Calculated properties

| compound | symmetry | case | measured | method | remark | result |
|---|---|---|---|---|---|---|
| TiZrHf2O8 | P2/m, no. 10 | [001] axis strained by +1.5%, remaining dimensions unchanged | - | DFT-PBEsol | doubtful | conduction-band effective mass 1.50 m0 |
| InAl2P3 | Imm2 | - | - | DFT-PBEsol | - | E_form -0.4 eV per atom |
| orthorhombic platinum monosilicide | - | - | volume 14.79 Å³/atom (diffraction) | PET-OMAD-S (machine-learned potential) | - | volume 15 Å^3/atom |
| Mo2W2Se7Te | P3m1, no. 156 | biaxially strained by +3% in the (0001) plane, cell otherwise fixed | - | GFN1-xTB (tight binding) | - | hole effective mass (harmonic mean over directions) 0.690 m0; E_strain 17.85 meV/atom; mean in-plane normal stress in the tension-positive convention 4.655 GPa |
| NdLaH6 | R-3m, no. 166 | -1% axial strain in the [11-20] direction | - | PET-OMat-S (machine-learned potential) | - | E_strain 0.115 meV/atom; applied uniaxial stress (σ > 0 for tension) -0.367 GPa |
| hexagonal tungsten mononitride | P-6m2, no. 187 | - | formation enthalpy -24.5 kJ/mol (δ, WC-type, 298 K) | DFT-r2SCAN | - | E_form -0.2 eV per atom |
| rutile TiO2 | P42/mnm | at 12 GPa | TiO2 (P42/mnm) at ambient pressure: a = 4.59, c = 2.96 Å (powder, X-ray diffraction); TiO2 (rutile, P42/mnm) at ambient pressure: density 4.25 g/cm³ | DFT-PBE | - | length of lattice vector a 4.550 angstrom; c lattice constant 2.939 angstrom; D_calc 4.360 g/cm3; mean nearest-neighbour distance 1.939 angstrom; d_min(Ti–first shell) 1.939 angstrom; longest Ti–neighbour distance in the first coordination sphere 1.952 angstrom |
| HfW3S4O4 | Cmmm | on the lattice of HfTi3S4O4 | - | DFT (LDA) | - | calculated band gap 0.0 eV |
| mercury(II) sulfide (HgS) | Cmcm, no. 63 | - | HgS (cinnabar (red), P3121): formation enthalpy -13.9 kcal/mol | rev-vdW-DF2 | - | E_form 0.0 eV per atom |
| AlGaIn2S6 | Cm, no. 8 | - | - | PBE+D3 | - | conduction-band effective mass 0.17 m0 |
| zirconium(IV) oxide (ZrO2) | P42/nmc, no. 137 | -1.5% biaxial strain parallel to (100) | - | DFT-PBE | doubtful | hole effective mass (harmonic mean over directions) 1.496 m0 |
| CrTiHf2N4 | P2/m, no. 10 | -1.5% biaxial strain parallel to (100) | - | r2SCAN+rVV10 | - | electronic density of states near the Fermi level (within about 0.2 eV) 0.390 states/eV per atom; degree of spin polarisation around E_F -3.42 %; largest local magnetic moment (spin contribution) 2.343 Bohr magnetons |
| CuPt-type GaInAs2 | - | +1.2% biaxial strain parallel to (0001) | - | PET-OMat-S (machine-learned potential) | - | E_strain 2.723 meV/atom; mean in-plane normal stress in the tension-positive convention 1.328 GPa |
| Bi5SbSe4Te5 | Cm | -2.4% biaxial strain in the (001) plane | - | PBE+D3(BJ) | - | length of lattice vector a 21.59 angstrom; lattice parameter b 4.158 angstrom; c lattice constant 11.16 angstrom; D_calc 7.760 g/cm3; mean nearest-neighbour distance 2.940 angstrom; d_min(Sb–first shell) 2.952 angstrom |
| ScYN2 | C2/m, no. 12 | +1% biaxial strain parallel to (001) | - | PET-MAD-S 1.6+D3(BJ) (machine-learned potential) | - | E_strain 3.080 meV/atom; mean in-plane normal stress in the tension-positive convention 3.724 GPa |
| Al4P2AsSb | P-42m, no. 111 | - | - | GFN1-xTB (tight binding) | - | isotropic shear modulus μ (Hill approximation) 23.69 GPa; Young's modulus E in the Hill approximation 62.88 GPa; C11 87.87 GPa; C12 49.57 GPa; C13 46.80 GPa; C33 84.77 GPa |
| Ba2OBr2 | Ibam, no. 72 | - | - | vdW-DF-cx | - | lowest q = 0 optical phonon frequency ν_opt (minus sign if imaginary) 58.49 1/cm |
| bismuth scandium oxide (BiScO3) | Pnma, no. 62 | -3% axial strain in the [100] direction | - | SevenNet-l3i5 (machine-learned potential) | - | E_strain 6.406 meV/atom; applied uniaxial stress (σ > 0 for tension) -5.028 GPa |
| tetragonal BaTiO3 | P4mm | +0.8% biaxial strain in the (100) plane | unstrained BaTiO3 (P4mm): smallest direct gap 3.05 eV (298 K, optical absorption) | HSEsol | - | calculated lowest direct bandgap 3.659 eV |
| Fe3Co | C2/m, no. 12 | - | - | DFT-PBE | - | electronic density of states near the Fermi level (within about 0.4 eV) 1.589 states/eV per atom; largest local magnetic moment (spin contribution) 1.607 Bohr magnetons |
| Ni3CoB2 | Fmm2, no. 42 | - | - | DFT-PBEsol | - | longest Co–neighbour distance in the first coordination sphere 2.676 angstrom |
| AlGa2As3 | I-4m2, no. 119 | +1% axial strain in the [110] direction | - | TPSS | - | volume 23 Å^3/atom |
| ZrAl6SrO12 | C2, no. 5 | -3% biaxial strain parallel to (100) | - | HSE06@PBE | - | calculated band gap 5.7 eV |
| Al2SeS | P-6m2, no. 187 | - | - | DFT (LDA) | - | C13 10.36 GPa; C33 36.82 GPa; C44 8.07 GPa; Poisson's ratio (Hill) 0.256 |